Computed values

## KSiB2 [I4/mmm]
DFT (r2SCAN) results
shear modulus G: 32 GPa
E-modulus: 77 GPa

## TlBiSe2 [Fd-3m]
hybrid DFT (HSE06) results
calculated direct band gap: 0.38 eV

## NaLi2BiO4 [P2/c]
DFT (r2SCAN) results
calculated direct band gap: 1.85 eV

## ClFeO [Pmmn, orthorhombic]
r²SCAN+rVV10 results
calculated isolated monolayer bandgap: 1.29 eV

## Li2O3V [Fddd, orthorhombic]
r²SCAN+U results
energy by which FM order is favored over the best competing order: -7.6 meV per magnetic atom

## CPdV3 [Pm-3m, cubic]
DFT (r2SCAN) results
total magnetic moment per atom: 0.00 μB per atom

## BaFe2O4 [C2]
r²SCAN+U results
mean atomic volume: 16.3 Å^3/atom
experiment: BaFe2O4 (Cmc21): volume = 15.40 Å³/atom (diffraction)

## Ba2O7P2 [C2/m, monoclinic]
DFT-PBE results
density ρ: 3.96 g/cc
energy above the lowest-energy combination of other phases: 111 meV per atom
cohesive energy per atom: 5.63 eV/atom
experiment: Ba2O7P2 (orthorhombic, Pnma): density = 3.9 g/cm³ (293 K)

## AlFe4Zr [F-43m, cubic]
DFT (r2SCAN) results
total magnetic moment per atom: 1.25 μB per atom

## In3S5 [C2, monoclinic]
a learned potential, on a structure that the potential relaxed and DFT didn't results
MLIP-relaxed volume (no DFT relaxation): 24.08 Å^3/atom
energy of formation ΔE_f from a machine-learned interatomic potential at the geometry optimized with that potential rather than DFT: -0.638 eV/atom
ML-potential decomposition energy (negative if stable, structure relaxed by the potential and not by DFT): 66 meV per atom

## O3Sb2 [P63, hexagonal]
DFT-PBE results
mean atomic volume: 38.0 Å^3/atom
experiment: O3Sb2 (Fd-3m): volume = 17.17 Å³/atom (diffraction)

## AsCoS [Pca21, orthorhombic]
DFT-PBE results
mean atomic volume: 14.5 Å^3/atom
experiment: volume = 14.49 Å³/atom (diffraction)

## GeLi2O6Te [R3, rhombohedral]
r²SCANh results
calculated direct band gap: 5.40 eV
density ρ: 5.01 g/cc
energy above the lowest-energy combination of other phases: -18 meV per atom
experiment: band gap = 4.65 eV (powder, diffuse reflectance)

## CdF5Fe [C2/c, monoclinic]
DFT (r2SCAN) results
total magnetic moment per atom: 0.00 μB per atom

## As7K3 [R3m, rhombohedral]
hybrid DFT (HSE06) results
calculated direct band gap: 1.69 eV

## IOsSe [P-3m1, trigonal], NM calculation
optB86b-vdW results
enthalpy of formation: 0.25 eV/atom

## Mn2NaSbSe [P4mm, tetragonal]
DFT (r2SCAN) results
mean atomic volume: 26.7 Å^3/atom

## BaGe2S6Zn [P1, triclinic]
r²SCANh results
calculated band gap E_g: 3.61 eV

## MnVN2 [Cmcm]
DFT (r2SCAN) results
enthalpy of formation: -0.88 eV/atom

## LaAuCd [P-62m]
DFT (r2SCAN) results
density ρ: 9.84 g/cc
energy above the lowest-energy combination of other phases: -44 meV per atom
cohesive energy per atom: 3.54 eV/atom
N(E_F): 0.82 per eV per atom

## AuRb [P42/nmc, tetragonal]
DFT (r2SCAN) results
total magnetic moment per atom: 0.00 μB per atom

## K4O7P2 [P63/mmc, hexagonal]
DFT (r2SCAN) results
total magnetic moment per atom: 0.00 μB per atom

## ReO2 [P42/mnm]
DFT-PBE results
density ρ: 11.05 g/cc
energy above the lowest-energy combination of other phases: 147 meV per atom
cohesive energy per atom: 6.04 eV/atom
N(E_F): 0.73 per eV per atom
experiment: ReO2 (phase not stated): density = 11.4 g/cm³ (298 K)

## CdMn4Ni4Pt [R-3m, rhombohedral]
DFT (r2SCAN) results
enthalpy of formation: -0.28 eV/atom

## FeIrLaSi2 [I-4m2, tetragonal]
DFT (r2SCAN) results
maximum atomic magnetic moment μ_max: 1.76 Bohr magnetons
volume magnetization μ_0M: 0.00 T
unsigned degree of spin polarisation at E_F: 0.0 %
energy by which FM order is favored over the best competing order: -38 meV per magnetic atom

## F23Mn12 [Pmm2, orthorhombic]
r²SCAN+U+rVV10 results
remark: the magnetic order is undecided
total magnetic moment per atom: 0.00 μB per atom

## PaPtGa [P-62m]
DFT-PBEsol results
maximum atomic magnetic moment μ_max: 0.27 Bohr magnetons
volume magnetization μ_0M: 0.08 T
unsigned degree of spin polarisation at E_F: 45 %
energy by which FM order is favored over the best competing order: 4 meV per magnetic atom

## BaF6Ni [R-3m, rhombohedral]
r²SCAN+rVV10 results
mean atomic volume: 13.2 Å^3/atom

## LaO4Os [P2/c, monoclinic]
DFT (r2SCAN) results
mean atomic volume: 13.6 Å^3/atom

## Cs3S4Sb [Pnma, orthorhombic]
r²SCAN+rVV10 results
calculated direct band gap: 2.69 eV

## CoLi2Se2 [Ibam, orthorhombic]
DFT (r2SCAN) results
enthalpy of formation: -0.91 eV/atom

## B2C6Os3W7 [P-6m2, hexagonal]
DFT (r2SCAN) results
calculated band gap E_g: 0.00 eV